Experiment gives Ag5SbS4 (Cmc21) a volume of 21.06 Å³/atom (diffraction). Calculations on Ag5SbS4 (Cmc21) with PBE+D3 yield a volume per atom of 20.0 A^3/atom.
Calculations on Ba<sub>2</sub>ZnSi<sub>2</sub>O<sub>7</sub> (No. 15) with r2SCAN+D3 yield a unit cell dimension a of 8.410 angstrom, a unit cell dimension b of 10.695 angstrom, a length of lattice vector c of 8.422 angstrom and an angle β between lattice vectors a and c of 111.22 deg.
Experiment gives BaZrO3 (Pm-3m) a formation enthalpy of -1779.5 kJ/mol (298 K). With r2SCAN, we obtain for cubic BaZrO<sub>3</sub> a formation energy from the elements of -3.60 eV atom⁻¹.
With B3LYP, we obtain for tetragonal Nb<sub>5</sub>Ge<sub>3</sub> a formation energy from the elements of -0.45 eV atom⁻¹.